compound	space group	case	measured	functional	remark	result
PtAu2Zn	I-4m2, No. 119	-	-	MACE-MPA-0 (machine-learned potential)	-	second-order elastic constant C11 152.7 GPa; second-order elastic constant C12 163.8 GPa; second-order elastic constant C13 130.5 GPa; second-order elastic constant C33 172.7 GPa; second-order elastic constant C44 32.25 GPa
BaSiSe3	C2/m, No. 12	-	-	AM05	-	heat of formation -1.2 eV atom⁻¹
Cd5OSe4	I-4m2, No. 119	-	-	DFT-LDA	-	lowest zone-center optical phonon frequency (negative if imaginary) 31.23 1/cm
RuCu	P4/mmm, No. 123	in the RuIr lattice	-	WC	doubtful	net magnetization 0.0 μB/atom
SrCa3Sb4N4	Cm, No. 8	-	-	GGA-PBEsol	-	electronic density of states near the Fermi level (within about 0.4 eV) 0.136 states/eV per atom; highest Gamma-point phonon wavenumber of the calculated cell 629.8 1/cm; CaSbN–SrSbN mixing energy (P21/m endmembers as reference) 10.09 meV atom⁻¹
Mg3Zn2	P-3m1, No. 164	-	-	PET-MAD-S 1.6 (machine-learned potential)	-	incompressibility 50 GPa
SrMnF6	R-3m, No. 166	-	-	HSE	-	net magnetization 0.4 μB/atom
Hf4AgSnN2	P-6m2, No. 187	-	-	WC	-	electronic density of states near the Fermi level (within about 0.2 eV) 0.401 states/eV per atom
TiAuGa	F-43m, No. 216	-	-	HSE	-	calculated lowest direct bandgap 1.381 eV
CaPtSi2	P63/mmc, No. 194	-	-	r2SCAN+rVV10	-	electronic density of states near the Fermi level (within about 0.2 eV) 0.354 states/eV per atom
orthorhombic lanthanum scandium oxide	-	+1.6% equibiaxial strain in (001)	unstrained LaScO3 (Pnma): band gap 6.0 eV (onset of optical conductivity)	RS-DDH	-	calculated bandgap energy 6.3 eV
MnP-type tungsten monophosphide	Pnma, No. 62	-1% equibiaxial strain in (010)	-	r2SCAN-L	-	electronic density of states near the Fermi level (within about 0.2 eV) 0.410 states/eV per atom; strain energy 4.455 meV atom⁻¹; avg. in-plane stress (+ = tension) -4.612 GPa
TaVIr2O8	Immm, No. 71	-0.5% equibiaxial strain in (001)	-	GGA-PBEsol	-	electronic density of states near the Fermi level (within about 0.4 eV) 0.393 states/eV per atom; electron spin polarization in an energy window around E_F 28.04 %; largest on-site spin moment 0.827 μB; strain energy 1.133 meV atom⁻¹; avg. in-plane stress (+ = tension) -3.514 GPa
Sn3SiGe4	Amm2, No. 38	-	-	PET-MAD-S 1.6 (machine-learned potential)	metallic, and in good metals electrons carry most of the heat; the lattice part leaves out scattering by electrons, so may be too high	orientation-averaged phonon thermal conductivity at 300 K 18.36 W m⁻¹ K⁻¹; lattice thermal conductivity (κ_xx + κ_yy + κ_zz)/3 at 300 K with one isotope per element 19.74 W m⁻¹ K⁻¹
PtRu3	Pm-3m, No. 221	-	-	optB86b-vdW+SOC	-	electronic density of states near the Fermi level (within about 0.2 eV) 1.046 states/eV per atom
TiAg	Pmma	-2.4% biaxial strain in the (010) plane	-	PBEsol+DMFT	-	maximum long-time d-shell magnetic moment in the paramagnetic phase 0.711 μB; largest unscreened (instantaneous) d-shell local moment 1.805 μB; quasiparticle mass enhancement 1/Z 1.708
MgZn2Se3	Cm, No. 8	-	-	GGA-PBEsol	-	incompressibility 58 GPa
LaY2AlC	P4/mmm, No. 123	-	-	GGA-PBEsol	doubtful: the cell and its end members may not have kept one structure	Y3AlC–La3AlC mixing energy (Pm-3m endmembers as reference) 37.98 meV atom⁻¹
TiMo2S4Se2	P-3m1	-	-	DFT-LDA	doubtful: it includes the strain energy of another functional's geometry	heat of formation -0.9 eV atom⁻¹
ScHfZnSn	P4mm, No. 99	-	-	PET-OMat-S (machine-learned potential)	-	incompressibility 81 GPa
Ba4SeTe3	Pmmm, No. 47	-	-	GGA-PBEsol	without LO-TO splitting	maximum zone-center phonon frequency (no LO-TO splitting) 121 1/cm
Sn3AsO4F3	R3, No. 146	-	-	GGA-PBEsol	-	volume 18 Å³ per atom
LaZn2Sb	P4/mmm, No. 123	-	-	GGA-PBEsol	-	volume 23 Å³ per atom
carborundum (SiC)	Pnnm, No. 58	at 3 GPa	SiC (cubic, F-43m) at ambient pressure: smallest direct gap 6.0 eV (300 K)	r2SCAN50	-	calculated lowest direct bandgap 5.343 eV